LaNbSe<sub>4</sub> (C2/c) | DFT-PBEsol | formation energy: -1.2 eV/atom
ordered In<sub>0.5</sub>Al<sub>0.5</sub>N (R3m), in the unit cell of GaAlN<sub>2</sub> | DFT (LDA) | hole mass (harmonic mean over directions): 0.506 m_e
AlB2-type TaB<sub>2</sub> | DFT-PBEsol (remark: without LO-TO splitting) | highest zone-center phonon: 818 cm-1
HfRuNiSi<sub>2</sub> (I-4m2) | DFT-PBEsol | elastic constant C33: 348.9 GPa | elastic constant C44: 92.86 GPa | Poisson's ratio (Hill average): 0.299 | longitudinal speed of sound in a polycrystal: 5.958 km/s | transverse speed of sound in a polycrystal: 3.190 km/s | elastic Debye temperature: 439.0 K
CaCu5-type LaCu<sub>5</sub> | DFT-PBEsol | volume: 15 Å³/atom
LuCu<sub>2</sub>Si<sub>2</sub> (I4/mmm), in the unit cell of CaCu<sub>2</sub>Si<sub>2</sub> | DFT-PBEsol | resistivity from phonons at 300 K (in the basal plane): 12.07 μΩ cm | resistivity from phonons at 300 K (along c): 10.72 μΩ cm | electron-phonon coupling constant λ: 0.275 | electrons' mean free path at 300 K: 13.86 nm
GaAs, P = 4 GPa | DFT-r2SCAN | computed band gap: 1.3 eV [measured: GaAs (sphalerite, F-43m) at ambient pressure: band gap 1.42 eV (298 K)]
Ti<sub>3</sub>CN<sub>2</sub> (P-3m1), in the unit cell of Hf<sub>3</sub>CN<sub>2</sub> | DFT-PBEsol | computed band gap: 0.0 eV
stishovite (SiO<sub>2</sub>) (P4<sub>2</sub>/mnm) | DFT-PBEsol | elastic constant C33: 716.3 GPa | elastic constant C44: 240.4 GPa | highest zone-centre vibration of the computed cell: 926.0 cm⁻¹ | Poisson's ratio (Hill average): 0.210 | longitudinal speed of sound in a polycrystal: 11.67 km/s | transverse speed of sound in a polycrystal: 7.070 km/s [measured: C33 775 GPa (stishovite, Brillouin scattering), C44 258 GPa (single crystal, Brillouin scattering), Poisson's ratio 0.217 (stishovite, 298 K, isotropic aggregate average from single-crystal elastic constants), longitudinal speed of sound 11.78 km/s (polycrystal, ultrasonic), transverse speed of sound 7.16 km/s (stishovite, 300 K)]
antifluorite Li<sub>2</sub>Se (Fm-3m), P = 8 GPa | WC | computed band gap: 2.6 eV
ordered Sn<sub>0.5</sub>Ge<sub>0.5</sub> (F-43m), biaxially strained by +1.5% in the (001) plane | PET-OMAD-S (machine-learned potential) | energy relative to the unstrained cell: 2.659 meV/atom | mean in-plane stress, positive in tension: 0.980 GPa
ordered Mg<sub>0.75</sub>Zn<sub>0.25</sub>O (Pm-3m) | PET-MAD-S 1.6+D3(BJ) (machine-learned potential) | volume: 9 Å³/atom
AgRu<sub>3</sub> (I4/mmm) | PET-OMat-S (machine-learned potential) | elastic constant C44: 128.6 GPa | Poisson's ratio (Hill average): 0.317 | longitudinal speed of sound in a polycrystal: 5.645 km/s | transverse speed of sound in a polycrystal: 2.920 km/s | elastic Debye temperature: 398.5 K
SnCdZnTe<sub>3</sub> (P3m1) | PET-OMAD-S (machine-learned potential) (remark: without LO-TO splitting) | highest zone-center phonon: 167 cm-1
GeO<sub>2</sub> (I4<sub>1</sub>/amd) | DFT-PBEsol | static dielectric constant: 12 [measured: GeO2 (P42/mnm): static permittivity 14.5 (single crystal, in the basal plane, infrared reflectance)]
ordered Si<sub>0.5</sub>Ge<sub>0.5</sub> (P-3m1) | DFT-r2SCAN | lattice constant a: 3.907 Å | lattice constant c: 6.460 Å | density: 3.917 g/cm³ | mean distance to the nearest neighbour: 2.396 Å
ordered Ta<sub>0.5</sub>Nb<sub>0.5</sub>C (R-3m) | DFT-PBEsol | volume: 11 Å³/atom
rock-salt LaS (Fm-3m) | DFT-r2SCAN | resistivity at 300 K: 18 μΩ cm [measured: resistivity 30 μΩ cm (NaCl type)]
hafnon (HfSiO<sub>4</sub>) | PET-OMAD-S (machine-learned potential) | bulk modulus: 222 GPa
AlB2-type ScB<sub>2</sub>, biaxially strained by +0.8% in the (10-10) plane | DFT-PBEsol | lowest optical phonon at the zone centre (negative if imaginary): 415.9 cm⁻¹ | electron-phonon coupling constant λ: 0.309 | electrons' mean free path at 300 K: 13.18 nm
ordered Ge<sub>0.25</sub>Si<sub>0.75</sub> (P3m1), -0.5% [0001] uniaxial strain | GW (G₀W₀@PBE) | computed smallest direct gap: 1.175 eV
InP | DFT-PBEsol | shear modulus (Hill average): 32.38 GPa | Young's modulus (Hill average): 83.63 GPa | elastic constant C11: 94.65 GPa | elastic constant C12: 52.90 GPa | elastic constant C44: 43.46 GPa [measured: shear modulus 33 GPa, Young's modulus 89 GPa, C11 101.1 GPa (zincblende, 300 K), C12 56.1 GPa (zincblende, 300 K), C44 45.6 GPa]
SrZn<sub>2</sub>As<sub>2</sub> (P-3m1) | DFT-PBEsol | lowest optical phonon at the zone centre (negative if imaginary): 57.22 cm⁻¹ | mean lattice thermal conductivity at 300 K: 5.093 W/(m K) | lattice thermal conductivity across the c axis at 300 K: 6.057 W/(m K) | lattice thermal conductivity along the c axis at 300 K: 3.165 W/(m K) | mean lattice thermal conductivity at 300 K with a single isotope of each element: 5.138 W/(m K)
fcc NbH<sub>2</sub> | DFT-PBEsol | density: 6.836 g/cm³ | mean distance to the nearest neighbour: 1.956 Å | lattice constant a: 4.518 Å | mean distance from the Nb site to its 8 nearest neighbours: 1.956 Å [measured: a = 4.55 Å (CaF2 type)]
hexagonal La<sub>2</sub>O<sub>2</sub>S, biaxially strained by +0.8% in the (0001) plane | DFT-r2SCAN | hole mass (harmonic mean over directions): 1.693 m_e | energy relative to the unstrained cell: 1.321 meV/atom | mean in-plane stress, positive in tension: 1.427 GPa
MgCu2-type CaAl<sub>2</sub> | DFT-PBEsol (remark: without LO-TO splitting) | highest zone-center phonon: 360 cm-1
Heusler LuPd<sub>2</sub>Sn | rev-vdW-DF2 | density of states within about 0.2 eV of the Fermi level: 0.454 states/eV per atom | mean Fermi velocity: 5.744 10⁵ m/s
3C-SiC (F-43m) | DFT-PBEsol | electron effective mass: 0.29 m_e [measured: electron mass 0.31 m_e (zincblende)]
Sr<sub>2</sub>PBr (R-3m) | DFT-PBEsol (remark: without LO-TO splitting) | highest zone-center phonon: 234 cm-1
Cu<sub>2</sub>O (Pn-3m), biaxially strained by -0.5% in the (001) plane | HSEsol | computed band gap: 2.1 eV [measured: unstrained Cu2O (cuprite, Pn-3m): band gap 2.2 eV]
B1 PbTe | DFT-PBEsol | computed smallest direct gap: 0.612 eV [measured: smallest direct gap 0.32 eV (rocksalt, 300 K, direct)]
ZnTe (F-43m) | DFT-PBEsol | Poisson's ratio (Hill average): 0.299 | longitudinal speed of sound in a polycrystal: 3.829 km/s | transverse speed of sound in a polycrystal: 2.050 km/s | elastic Debye temperature: 224.8 K [measured: Poisson's ratio 0.3 (isotropic average of measured elastic constants), longitudinal speed of sound 3.8 km/s (298 K), Debye temperature 220 K (from elastic constants, from measured elastic constants)]